Within optB88-vdW, the InGaAs2 (11-20) surface (P3m1, No. 156) (6.3 Å film) (remark: doubtful: it includes the strain energy of another functional's geometry) is found to have an E_surf of 0.58 J/m². Within RPBE, the Al2NP (11-20) surface (R3m, No. 160) (6.9 Å film) is found to have an ionisation energy of 5.22 eV. the NaLi2H3 (10-10) surface (P-3m1, No. 164) (10.5 Å film) was studied in MACE-MPA-0+D3(BJ) (machine-learned potential), where its E_surf equals 1.03 J/m². ZnBi (Pbca, No. 61) was studied in MACE-MPA-0 (machine-learned potential), where its average volume per atom equals 27.9 Å^3/atom. As measured, ZnBi (P63mc) has a volume of 33.44 Å³/atom (diffraction). Within PBE0@PBE, the Ta2O5 (010) surface (Cmmm, No. 65) (19.7 Å film) is found to have an ionisation energy of 7.24 eV. Within PBE+D3, a two-dimensional (2D) nanosheet of In2SeS (R3m, No. 160) (4 layers) is found to have a calculated E_gap of 0.70 eV. Within r2SCAN+D3(BJ), a two-dimensional (2D) nanosheet of Sn2S3Se (Cm, No. 8) (3 layers) is found to have a nearest-neighbor distance averaged over all atoms of 2.592 Å, a geometric thickness (center to center of the outermost atoms) of 15.19 Å and a mean spacing of neighbouring layers of 6.056 Å. Within WC, the HfNbC2 (010) surface (Pmmn, No. 59) (4.6 Å film) is found to have a WF of 3.48 eV. Within DFT (PBE), Y2ScInN4 (Pmmm) is found to have a lattice parameter a of 3.388 Å, a unit-cell parameter b of 4.752 Å and a c-axis lattice parameter of 6.756 Å. Within DFT-LDA, the TiPdSi2 (010) surface (P21/m, No. 11) (5.3 Å film) (remark: doubtful: it includes the strain energy of another functional's geometry) is found to have an E_surf of 1.80 J/m². Within MACE-MPA-0 (machine-learned potential), Ti2TaAlC2 (P63mc) is found to have an E_f of -0.77 eV/atom. Within DFT (PBEsol), the Cd3SSe2 (10-10) surface (P-3m1, No. 164) (6.8 Å film) is found to have an ionisation energy of 4.31 eV. Within revPBE+D3(BJ), the Ca3BN3 (110) surface (P4/mmm, No. 123) (12.5 Å film) is found to have an E_vac − E_CBM of 1.75 eV. VGe2 (P6222, No. 180) was studied in DFT-LDA, where its average DOS within approximately ±0.2 eV of the Fermi level equals 0.648 states/eV per atom. HfO2 (P42/nmc) was studied in HSE06@PBE, where its calculated smallest direct gap equals 6.482 eV. Experimentally, HfO2 (monoclinic, P21/c) has a smallest direct gap of 5.61 eV (powder, 300 K, diffuse reflectance). Within DFT-LDA, the point defect Si_As in LiAsF6 (R-3, No. 148) (1 in 4) is found to have a total magnetization of the cell of 1 μB and a maximum local spin moment of 0.121 μB. Within DFT (PBE), K3BrI2 (P-3m1) is found to have an average volume per atom of 42.8 Å^3/atom. Within DFT (PBE), the PtCrSb2 (10-10) surface (P-3m1, No. 164) (10.7 Å film) is found to have an average DOS within approximately ±0.2 eV of the Fermi level of 0.449 states/eV per atom, a spin polarisation near the Fermi level of 32.78 % and a maximum local spin moment of 3.761 μB. the MoSi2-type Au2Al (001) surface (8.7 Å film) was studied in DFT-LDA, where its WF equals 5.09 eV. Fe3Co2Pt (P4/mmm, No. 123) was studied in DFT (PBE), where its E_f equals -0.09 eV/atom. Within DFT (PBEsol), MnFe2 (P-3m1) (remark: doubtful: it includes the strain energy of another functional's geometry) is found to have an E_f of 0.09 eV/atom. Within rVV10, a two-dimensional (2D) nanosheet of Al3BN4 (remark: doubtful: it includes the strain energy of another functional's geometry) is found to have a mixing energy relative to isostructural BN and AlN sheets of 196.2 meV per atom. Within DFT (PBEsol), the AgZn2 (10-10) surface (P63/mmc, No. 194) (13.1 Å film) (remark: doubtful) is found to have an average DOS within approximately ±0.2 eV of the Fermi level of 0.319 states/eV per atom. CdBiS2Br (C2/m, No. 12) was studied in r2SCAN meta-GGA, where its average volume per atom equals 25.4 Å^3/atom. Experimentally, it has a volume of 24.94 Å³/atom (293 K, diffraction).